DFT results

- rhombohedral NaSnP (sodium tin phosphide) [R3m, rhombohedral]: r²SCAN theoretical band gap 0.80 eV; vs experimental value: NaSnP (P63mc): band gap = 0.95 eV (powder, diffuse reflectance)
- wurtzite indium mononitride, (10-10) biaxial strain, ε = -3%: r²SCAN (remark: doubtful: the gap is so narrow that the bands may be crossed or inverted) theoretical band gap 0.09 eV; vs experimental value: unstrained InN (P63mc): band gap = 0.68 eV (300 K, direct)
- trigonal Ga5B3N6As2 [P3m1, trigonal]: HSE energy of formation -0.18 eV/atom
- rhombohedral NaBaCaAgBr6 [R3, rhombohedral]: r²SCAN volume 32.8 Å³/atom
- MgZn4Te5 [I-4]: GGA-PBEsol volume 28.9 Å³/atom
- rhombohedral ordered BaS0.25Se0.75 [R-3m, rhombohedral]: r²SCAN theoretical smallest direct gap 2.590 eV
- monoclinic Sc4Ga5Si3 (scandium gallium silicide) [Cm, monoclinic]: AM05 volume 17.1 Å³/atom
- wurtzite magnesium selenide [P6_3mc, hexagonal], +1.5% [1-100] uniaxial strain: GGA-PBEsol volume 26.3 Å³/atom
- chalcopyrite lithium gallium diselenide: r²SCAN theoretical band gap 2.70 eV; vs experimental value: band gap = 3.4 eV (powder, optical band gap)
- V4MoC4 [I4/m]: PBEsol+DMFT theoretical band gap 0.00 eV
- trigonal Y3N2 (yttrium nitride) [P-3m1, trigonal]: HSE theoretical band gap 0.00 eV
- monoclinic Mn-W-Pt compound MnWPt10 [C2/m, monoclinic]: GGA-PBEsol (remark: not the ground state; doubtful) density of states within about 0.4 eV of the Fermi level 0.937 states/eV per atom, energy of mixing from WPt5 and MnPt5 in the Cmmm structure -13.66 meV/atom